Calculated properties

With PBE, we obtain for iron(III) bromide in No. 1 a ρ_calc of 3.11 g cm⁻³, an E_hull (compound itself excluded from the hull) of 28 meV/atom and a cohesive energy per atom of 2.72 eV per atom. Experimentally, FeBr3 (R-3) has a cohesive energy of 2.64 eV per atom (heats of formation). Experimentally, FeBr3 (phase not stated) has a density of 4.5 g/cm³ (298 K, hexagonal crystals). With PBE0, we obtain for NaOH·3H2O in No. 8 an E_g (PBE0) of 6.93 eV. With HSE06, we obtain for NaLi2AlF6 in No. 86 a calculated band gap of 10.48 eV. Calculations on GdRuSi2 in P21/m with r²SCAN yield a total magnetic moment per atom of 0.00 μB per atom. Calculations on TcMnSb in No. 8 with r²SCAN yield a maximum local magnetic moment of 3.90 μ_B, a magnetic polarization J of 0.00 T, an abs(P(E_F)) of 0.0 % and an energetic preference for ferromagnetism over the lowest-lying alternative ordering of -405.7 meV per magnetic atom. With r²SCAN, we obtain for KCa2CuO2Cl3 in No. 51 a formation energy per atom of -2.28 eV per atom. Calculations on CsSmCdSe3 in Cmcm with r²SCAN (remark: 4f moments left out) yield a total magnetic moment per atom of 0.00 μB per atom. Calculations on MnRu2P in Fm-3m with r²SCAN yield an atomic volume of 12.6 Å³/atom. With PBE, we obtain for Fe6SiAs2 in P-62m a ρ_calc of 7.72 g cm⁻³, a cohesive energy per atom of 4.59 eV per atom and a density of states at the Fermi level of 0.81 per eV per atom. Calculations on Cr2UO6 in No. 162 with r²SCAN+U yield an atomic volume of 11.2 Å³/atom. Measurements on Cr2UO6 (P-31m) find a volume of 11.07 Å³/atom (diffraction). With PBEsol, we obtain for Ti5Sb3Se in No. 193 a total magnetic moment per atom of 0.00 μB per atom. Calculations on HfCu2Ga5 in No. 139 with r²SCAN yield a total magnetic moment per atom of 0.00 μB per atom. With r²SCAN, we obtain for KPdCl3 in No. 63 a maximum local magnetic moment of 1.12 μ_B, a magnetic polarization J of 0.00 T and an energetic preference for ferromagnetism over the lowest-lying alternative ordering of -145 meV per magnetic atom. Calculations on SrLa4Ge3 in No. 188 with r²SCAN yield an atomic volume of 31.2 Å³/atom. With r²SCAN+U, we obtain for Li2CrO3 in No. 40 a formation energy per atom of -2.23 eV per atom. Calculations on RhIrAl2 in No. 225 with r²SCAN yield a ρ_calc of 10.88 g cm⁻³, an E_hull (compound itself excluded from the hull) of -3 meV/atom, a cohesive energy per atom of 6.04 eV per atom and a density of states at the Fermi level of 0.29 per eV per atom. With HSE06, we obtain for Cs2CaScI6 in No. 44 a calculated band gap of 1.30 eV. With r²SCAN, we obtain for Ca2Pt2Bi in No. 15 an atomic volume of 23.2 Å³/atom. With PBE, we obtain for BaZnSbF in No. 129 an atomic volume of 24.7 Å³/atom. In experiments on it, the volume is 24.08 Å³/atom (293 K, diffraction). With PBE, we obtain for Mg3In2Te6 in C2 a ρ_calc of 4.46 g cm⁻³, an E_hull (compound itself excluded from the hull) of 15 meV/atom and a cohesive energy per atom of 2.77 eV per atom. Calculations on Fe2O2BrF in No. 11 with r²SCAN+rVV10 yield a formation energy per atom of -1.65 eV per atom. With PBE, we obtain for magnesium fluoride in No. 84 a total magnetic moment per atom of 0.00 μB per atom. With r²SCAN+U, we obtain for NaCrF3 in Pnma a ρ_calc of 3.47 g cm⁻³ and an E_hull (compound itself excluded from the hull) of 59 meV/atom. Calculations on FeSbO3 in No. 148 with r²SCAN+rVV10 yield a maximum local magnetic moment of 3.91 μ_B, a magnetic polarization J of 0.00 T and an energetic preference for ferromagnetism over the lowest-lying alternative ordering of -23 meV per magnetic atom.